DFT results

| formula | space group | system | theory | remark | result | experimental value |
|---|---|---|---|---|---|---|
| CuYBaS₃ | Cmcm | - | DFT (r2SCAN) | - | calculated band gap 1.41 eV | - |
| Ir₃Si₅ | P2₁/c | - | DFT (r2SCAN) | - | magnetic moment 0.00 μB/atom | - |
| In₃Ni₂Y₃ | P6̄2m | - | DFT (r2SCAN) | - | volume 22.0 Å³/atom | - |
| CoSc₄As | Pnma | - | DFT (r2SCAN) | - | density 4.47 g/cm³; energy above competing phases 30 meV/atom; cohesive energy 4.57 eV/atom; states at Fermi level 0.45 per eV per atom | - |
| zinc indium sulfide | I4̄ | - | hybrid DFT (HSE06) | - | calculated band gap 2.65 eV | ZnIn2S4 (hexagonal layered, P63mc): band gap 2.29 eV (powder, UV-Vis diffuse reflectance) |
| Sr3Hf2O7 | Ccce | - | hybrid DFT (HSE06) | - | calculated least direct gap 5.73 eV; calculated band gap with spin-orbit coupling 5.69 eV | - |
| iron diselenide | P1 | - | DFT (r2SCAN) | - | largest atomic moment 3.44 μB; magnetisation 0.15 T; size of the spin polarisation at Fermi level 15 % | - |
| WLa₂SrO₇ | P2₁/c | - | r2SCAN+rVV10 | - | formation energy -3.21 eV/atom | - |
| ZnDyCsO₃ | Cmcm | - | DFT (r2SCAN) | - | depth of the self-trapped hole's level 1.98 eV; hole self-trapping energy 0.742 eV | - |
| Sn₃In₈ReMg₄As₁₆ | I4̄m2 | - | r2SCAN+rVV10 | - | shear modulus 26 GPa; Young's modulus 67 GPa | - |
| YCa₃ | P4/nmm | - | r2SCAN+rVV10 | - | volume 39.9 Å³/atom | - |
| PtK₂Te₂ | Immm | - | r2SCAN+rVV10 | - | shear modulus 13 GPa; Young's modulus 33 GPa | - |
| Ti7Sn4 | Pm | (10-1) surface, slab: large | BEEF-vdW, on RPBE's structures | - | adsorption energy of Cl by BEEF-vdW -2.76 eV; adsorption energy of OH by BEEF-vdW -2.35 eV; adsorption energy of Cl less that of OH by BEEF-vdW -0.41 eV | - |
| HfTi2N2 | Immm | - | DFT (r2SCAN) | - | elongation of the equilibrium shape 1.05; flatness of the equilibrium shape 1.011; share of the equilibrium shape on its main form of face 65 %; mean surface energy of the equilibrium shape 1.90 J/m²; formation energy of a 5 nm particle -1.465 eV per atom | - |
| calcium metatantalate (101) surface | Pmma | - | HSE06, as a correction to r2SCAN | about 0.4 eV less on a face of like energy | electron affinity by HSE06 3.19 eV; ionisation energy by HSE06 at the most stable face 7.49 eV | - |
| Al₅As₃Se₃ | Pmm2 | - | hybrid DFT (HSE06) | - | calculated band gap 2.07 eV | - |
| ErNiSb | P63/mmc | - | DFT (r2SCAN) | 4f moments left out | magnetic moment 0.00 μB/atom | - |
| Cu₃MnBr₆O₁₈ | P1̄ | - | DFT (r2SCAN) | - | density 4.28 g/cm³; energy above competing phases 354 meV/atom; cohesive energy 2.68 eV/atom | - |
| Al₂GaAs₃ | Cc | - | hybrid DFT (HSE06) | - | calculated least direct gap 2.42 eV; calculated band gap with spin-orbit coupling 1.95 eV | - |
| PdFeSb₆ (100) surface | Pn3̄ | slab: large | the study of adsorption in HSE06 (starting from r2SCAN+rVV10's structures) | - | adsorption energy of NH3 by HSE06 -1.21 eV | - |
| Al₃PtZr₂ | P6₃/mmc | - | DFT (r2SCAN) | - | volume 17.2 Å³/atom | - |
| PtBa₂K | P3̄m1 | - | r2SCAN+rVV10 | - | magnetic moment 0.00 μB/atom | - |
| Pb₂K₂Te₃ | C2/c | v_Te⁰, Te-rich | r2SCAN+rVV10 | - | formation energy 2.30 eV | - |
| RhMn₂ (131) surface | Cmcm | - | RPA, on RPBE's structures | - | adsorption energy of H in the RPA -0.48 eV | - |
| CdCs₂Te₂ | Ibam | - | r2SCAN+rVV10 | - | shear modulus 5 GPa; Young's modulus 13 GPa | - |
| FeCaP | P4/nmm | - | DFT (r2SCAN) | - | density 3.94 g/cm³; energy above competing phases 97 meV/atom; cohesive energy 4.16 eV/atom; states at Fermi level 0.09 per eV per atom | - |
| SnCuZr | Pnma | - | DFT (r2SCAN) | - | shear modulus 57 GPa; Young's modulus 149 GPa | - |
| Hf2AlN MAX phase | P63/mmc | - | DFT-LDA | - | formation energy -1.28 eV/atom | - |
| CuSc₂Ge (012) surface | P2₁/m | - | DFT (r2SCAN) | - | work function 3.88 eV | - |
| ZnCd₂Hg₂Se₅ | I4̄m2 | - | the study of doping limits (r2SCAN+rVV10, against HSE06's band edges) | - | n-type doping limit below the conduction-band bottom -0.48 eV; p-type doping limit above the valence-band top -0.05 eV | - |
| potassium dinitramide | P2₁/c | - | DFT (r2SCAN) | - | magnetic moment 0.00 μB/atom | - |
| δ-niobium nitride | - | - | r2SCAN+rVV10 | - | magnetic moment 0.00 μB/atom | - |